Calculated properties

Q: What does PET-OMat-S (machine-learned potential) give for ScFe in Pm-3m?
A: The V/N is 15.1 Å³/atom.

Task: estimate the rev-vdW-DF2 result for AlTe in R-3m (+0.75% biaxial strain in the (0001) plane).
Answer: V/N 31.8 Å³/atom

Q: What does HSE give for LaAgTe in P4/nmm?
A: The V/N is 29.8 Å³/atom.

Task: estimate the BEEF-vdW result for VNb<sub>2</sub>C<sub>2</sub> in R-3m.
Answer: V/N 12.1 Å³/atom

Q: What does r²SCAN+D3(BJ) give for ordered GeS0.5Te0.5Se in Cm?
A: The V/N is 30.6 Å³/atom.

Task: estimate the SevenNet-0 (machine-learned potential) result for Ti3V2CrN6 in C2/m.
Answer: V/N 9.2 Å³/atom

Task: estimate the MACE-MPA-0 (machine-learned potential) result for Na<sub>2</sub>LiO<sub>3</sub> in Cm.
Answer: V/N 13.3 Å³/atom

Q: What does PBEsol+SOC give for cubic silver tantalate?
A: The V/N is 12.4 Å³/atom.
When AgTaO3 (R3c) is measured, the volume is 12.10 Å³/atom (diffraction).

Q: What does r²SCAN give for TiRu<sub>5</sub>Si<sub>4</sub> in P4/mmm?
A: The V/N is 12.8 Å³/atom.

Q: What does DFT-LDA give for boron nitride (BN) in P-6m2?
A: The V/N is 8.7 Å³/atom.
Measurements on BN (F-43m) find a volume of 5.91 Å³/atom (diffraction).

Q: What does r²SCAN+D3(BJ) give for MgHgS2 in R-3m?
A: The V/N is 23.6 Å³/atom.

Task: estimate the GGA-PBEsol result for anti-ThCr2Si2-type La<sub>2</sub>BiO<sub>2</sub> (-1.6% biaxial strain in the (001) plane).
Answer: V/N 22.4 Å³/atom

Q: What does r²SCAN give for TaPtAl in F-43m (-3.6% uniaxial strain along [110])?
A: The V/N is 18.1 Å³/atom.

Q: What does PBEsol+D3 give for Mg<sub>3</sub>Cd<sub>4</sub>S<sub>5</sub>Se<sub>2</sub> in R3m?
A: The V/N is 24.2 Å³/atom.

Task: estimate the DFT-LDA result for LaAlSn<sub>2</sub> in P-3m1.
Answer: V/N 26.5 Å³/atom

Task: estimate the GGA-PBEsol result for NaBaIrH<sub>6</sub> in F-43m.
Answer: V/N 12.7 Å³/atom

Task: estimate the GGA-PBEsol result for Ti<sub>6</sub>Si<sub>2</sub>C in P4/mmm.
Answer: V/N 14.3 Å³/atom

Q: What does HSE give for Sc<sub>4</sub>LiMg in P-1?
A: The V/N is 23.5 Å³/atom.

Task: estimate the GGA-PBEsol result for LaYO<sub>2</sub> in R-3m (at 4.5 GPa).
Answer: V/N 19.5 Å³/atom

Task: estimate the HSE result for palladinite (palladium monoxide) (+3% uniaxial strain along [001]).
Answer: V/N 12.4 Å³/atom
Experiment gives unstrained PdO (P42/mmc) a volume of 12.23 Å³/atom (diffraction).

Q: What does HSE give for Sc<sub>2</sub>InAlN<sub>4</sub> in P4mm (+0.75% biaxial strain in the (001) plane)?
A: The V/N is 11.1 Å³/atom.

Q: What does r²SCAN give for LiSrCuCl<sub>3</sub>F<sub>3</sub> in P1 (remark: not the ground state)?
A: The V/N is 17.4 Å³/atom.

Task: estimate the HSE06+D3(BJ) result for VWSe<sub>3</sub>Te in P3m1.
Answer: V/N 19.9 Å³/atom

Q: What does GGA-PBEsol give for NaGaSi in P6<sub>3</sub>/mmc?
A: The V/N is 22.3 Å³/atom.

Task: estimate the r²SCAN result for Au<sub>6</sub>Ag in P4/mmm.
Answer: V/N 18.8 Å³/atom

Q: What does rMS-RPBEl give for SrCuNiP<sub>2</sub> in I-4m2?
A: The V/N is 16.0 Å³/atom.

Q: What does r²SCAN+SOC give for Ti<sub>4</sub>Pt in R-3m?
A: The V/N is 16.0 Å³/atom.

Q: What does GGA-PBEsol give for Cs<sub>2</sub>Au<sub>2</sub>ZrS<sub>3</sub>Se in P1?
A: The V/N is 27.9 Å³/atom.

Q: What does r²SCAN give for MgRhSb in F-43m?
A: The V/N is 19.9 Å³/atom.

Task: estimate the GGA-PBEsol result for Si<sub>7</sub>C in Pmm2 (-0.8% uniaxial strain along [100]).
Answer: V/N 17.0 Å³/atom

Q: What does GGA-PBEsol give for K<sub>2</sub>TeBr<sub>4</sub>I<sub>2</sub> in I4/m (+1.5% biaxial strain in the (001) plane)?
A: The V/N is 36.2 Å³/atom.

Task: estimate the r²SCAN result for CdPdAu<sub>6</sub> in I4/mmm (at 2 GPa).
Answer: V/N 17.2 Å³/atom